First-principles data

crystal & space group & theory & result & lab value \\
\hline
Al$_{8}$C$_{3}$Ge$_{3}$ & No. 12 & GGA-PBEsol & electronic density of states near the Fermi level (within about 0.4 eV) 0.227 states/eV per atom & - \\
rock-salt InN & Fm-3m & rSCAN & cell volume per atom 12.5 Å³ per atom & InN (P63mc): volume = 15.39 Å³/atom (diffraction) \\